DFT results

## Fe7Hf2 in C2/m
PBEsol results
remark: doubtful
density of states within about 0.2 eV of the Fermi level: 0.912 states/eV per atom

## α-tantalum hemicarbide
AM05 results
density of states within about 0.2 eV of the Fermi level: 0.235 states/eV per atom
mean Fermi velocity: 4.473 10⁵ m/s
shear modulus (Hill average): 152.1 GPa
Young's modulus (Hill average): 386.1 GPa
elastic constant C11: 508.8 GPa
elastic constant C12: 173.8 GPa

## VTi2S2Se4 in P3m1
rev-vdW-DF2 results
density of states within about 0.2 eV of the Fermi level: 0.406 states/eV per atom
spin polarisation near the Fermi level: -38.74 %
largest spin moment on one atom: 0.684 μB

## hexagonal vanadium disilicide
r²SCAN results
density of states within about 0.2 eV of the Fermi level: 0.545 states/eV per atom
shear modulus (Hill average): 162.5 GPa
Young's modulus (Hill average): 378.9 GPa
elastic constant C11: 399.5 GPa
elastic constant C12: 57.06 GPa
elastic constant C13: 80.06 GPa
experiment: shear modulus 147.9 GPa (single crystal, Hill average of measured single-crystal elastic constants), Young's modulus 331 GPa, C11 357.8 GPa (experimental value quoted from Chu et al. 1996), C12 50.6 GPa (experimental value quoted from Chu et al. 1996), C13 68.1 GPa (experimental value quoted from Chu et al. 1996)

## RuPtCoAl3 in P4mm, +3% biaxial strain in the (001) plane, other dimensions held
PBEsol results
density of states within about 0.2 eV of the Fermi level: 0.341 states/eV per atom
spin polarisation near the Fermi level: 3.68 %
largest spin moment on one atom: 0.395 μB
energy relative to the unstrained cell: 30.23 meV/atom
mean in-plane stress, positive in tension: 11.90 GPa

## InAu2Pd in P3m1, under uniaxial strain of -1.5% in the [11-20] direction
PBEsol results
density of states within about 0.2 eV of the Fermi level: 0.352 states/eV per atom
mean Fermi velocity: 7.553 10⁵ m/s
energy relative to the unstrained cell: -0.072 meV/atom
uniaxial stress, positive in tension: -0.033 GPa

## B2 TiPd in Pm-3m
SCAN results
density of states within about 0.2 eV of the Fermi level: 1.359 states/eV per atom
mean Fermi velocity: 3.823 10⁵ m/s

## AgNi2InSb in P3m1
r²SCAN results
density of states within about 0.2 eV of the Fermi level: 0.343 states/eV per atom
shear modulus (Hill average): 48.11 GPa
Young's modulus (Hill average): 126.7 GPa
elastic constant C11: 187.6 GPa
elastic constant C12: 104.9 GPa
elastic constant C13: 72.19 GPa